Computed values

[GGA-PBEsol] ditungsten boride (W2B) (I4/mcm): volume = 12.1 A^3/atom [expt.: volume = 12.26 Å³/atom (diffraction)]
[r2SCAN+D3(BJ)] As2BaIr (Cmcm): volume = 22.5 A^3/atom